Calculated properties

formula; space group; case; method; remark; result; experiment
ZrCl4; P2/c; -; r2SCAN+D3(BJ); -; "length of lattice vector a 6.314 Å; unit-cell edge length b 7.350 Å; lattice constant c 6.220 Å; density 2.838 g/cm³; mean nearest-neighbour distance 2.393 Å; cell angle beta (conventional cell) 109.1 degrees"; a = 6.361, b = 7.407, c = 6.256 Å (X-ray diffraction, on the paper's own axes), density = 2.803 g/cm³ (monoclinic, 288 K)
Al1 Cr1 F6; R-3, No. 148; -; HSE06; -; formation energy per atom -3.39 eV atom⁻¹; -
Mn1 Sb2; Pa-3, No. 205; (0 0 1) surface plane, 6.5 Å film; PBEsol; -; "density of states within about 0.2 eV of the Fermi energy 0.697 states/eV per atom; electron spin polarization in an energy window around E_F -43.65 %; max. atomic spin moment m_s 2.668 μ_B"; -
Pt5 Zn4 Zr1; P4/mmm, No. 123; (1 1 0) surface plane, 8.2 Å film; HSE06; doubtful: it includes the strain energy of another functional's geometry; E_surf 1.60 J m-2; -
CoNi2; C2/c; (001) surface, 12.0 Å film; PBEsol; -; work function Φ 5.19 eV; -
Ag2 Ge1 S4 Sr1; I222, No. 23; (0 0 1) surface plane, 7.6 Å film; mBEEF; -; ionization energy 5.77 eV; -
Ga2 La6 N1 O1; Fm-3m, No. 225; neutral La self-interstitial, 30-atom cell, from the pure elements; PET-MAD-S 1.6 (machine-learned potential); -; energy of formation 1.54 eV; -
Ag1 Pd4 Sc3; R-3m, No. 166; neutral missing Sc atom (14-fold site), 32-atom cell; r²SCAN; -; "average outward breathing displacement of the defect's nearest neighbours -0.071 Å; maximum atomic displacement in the host lattice 0.565 Å"; -
NiAlNO; P4/nmm; (101) surface, 12.5 Å film; r²SCAN; -; density of states within about 0.2 eV of the Fermi energy 0.244 states/eV per atom; -
Zn2Ge3O8; C2/m; -; HISS; -; calculated smallest valence-to-conduction band gap at the same k-point 5.377 eV; -
Mn4SnSb3; P-6m2; neutral Mn vacancy (next to 2 Mn and 6 Sb), 32-atom cell, from the pure elements; SevenNet-0 (machine-learned potential); -; energy of formation 0.34 eV; -
Cl8 K2 Na1 Pb2; P-1, No. 2; -; PET-MAD-S 1.6 (machine-learned potential); -; bulk modulus K 9 GPa; -
WTiSiC3; P3m1; (11-20) surface, 9.5 Å film; r2SCAN+SOC; -; work function Φ 4.11 eV; -
Al1 Au1 Ca1 Sr1; Amm2, No. 38; -; PBEsol; -; formation energy per atom -0.46 eV atom⁻¹; -
Co4 Mn1 Ni4; I4/mmm, No. 139; (1 0 0) surface plane, 11.1 Å film; r²SCAN; -; work function Φ 4.41 eV; -
Br3 Cs1 In1; R-3, No. 148; (10-10) surface plane, 9.4 Å film; PBEsol; -; "mean nearest-neighbour distance 2.845 Å; distance between the top and bottom atomic planes of the slab 8.491 Å; min. internuclear distance 2.575 Å"; -
B1 Se1; P-3m1, No. 164; two-dimensional crystal, 2 layers; LDA; -; EA 2.96 eV; -
Ir1 Mo3; Pm-3n, No. 223; Ga substituting for Ir, 1 in 8; PET-OMat-S (machine-learned potential); -; energy of substitution -0.09 eV; -
Pb2 S2 Se1 Sn1; P1, No. 1; P substituting for Se (next to 3 Pb and 3 Sn), 1 in 6; r²SCAN; -; energy of substitution 1.34 eV; -
Ge3 Ru1 Sr1; I4mm, No. 107; (1 0 0) surface plane, 13.3 Å film; vdW-DF-cx; -; density of states within about 0.2 eV of the Fermi energy 0.580 states/eV per atom; -
Hg2 Mg1 Se3; Cm, No. 8; -; LDA; -; cell volume per atom 26.9 Å³/atom; -
Ca2Cu3NiAs4; P-4m2; Au substituting for Cu (4-fold site), 1 in 12; PBEsol; -; density of states within about 0.4 eV of the Fermi energy 0.412 states/eV per atom; -
Sb1 Sc2 Te1; R-3m, No. 166; -; PET-MAD-S 1.6 (machine-learned potential); -; cell volume per atom 25.7 Å³/atom; -
N3 O2 Zr8; C2/m, No. 12; (1 1 0) surface plane, 5.5 Å film; r²SCAN; -; E_surf 1.87 J m-2; -